{"formula": "Mg4TlAg3", "sg": "Im-3m", "xc": "PBEsol", "incompressibility [GPa]": 64}
{"formula": "rhombohedral AlGaO₃", "sg": "R3m, #160", "xc": "PBE+D3(BJ)", "incompressibility [GPa]": 106}
{"formula": "rhombohedral NaYS₂ (sodium yttrium sulfide)", "sg": "R3̄m, #166", "case": "at 2 GPa", "xc": "PBEsol", "incompressibility [GPa]": 58}
{"formula": "wurtzite zinc(II) oxide", "sg": "P6₃mc, #186", "case": "at 12 GPa", "measured": "ZnO (wurtzite, P63mc): bulk modulus = 142.6 GPa (x-ray diffraction under pressure)", "xc": "PBEsol", "incompressibility [GPa]": 199}
{"formula": "InN", "sg": "F-43m", "measured": "InN (wurtzite, P63mc): bulk modulus = 125.5 GPa (X-ray diffraction)", "xc": "PBEsol", "incompressibility [GPa]": 135}
{"formula": "cubic Cu₃Nb", "sg": "Pm3̄m, #221", "xc": "PBEsol", "incompressibility [GPa]": 166}
{"formula": "tetragonal W₂TaMo", "sg": "P4/mmm, #123", "xc": "PET-OMAD-S (machine-learned potential)", "incompressibility [GPa]": 258}
{"formula": "Sn3PbTe4", "sg": "Pm-3m", "xc": "PBEsol", "incompressibility [GPa]": 48}
{"formula": "Ag2CuSn", "sg": "I-4m2", "xc": "PBEsol", "incompressibility [GPa]": 107}
{"formula": "tetragonal ordered Zr₀.₅Ti₀.₅N", "sg": "P4/mmm, #123", "xc": "PBEsol", "incompressibility [GPa]": 276}
{"formula": "trigonal WTaC", "sg": "P3m1, #156", "xc": "PBEsol", "incompressibility [GPa]": 301}
{"formula": "cubic In₂Zn", "sg": "Fm3̄m, #225", "xc": "PET-OMat-S (machine-learned potential)", "incompressibility [GPa]": 37}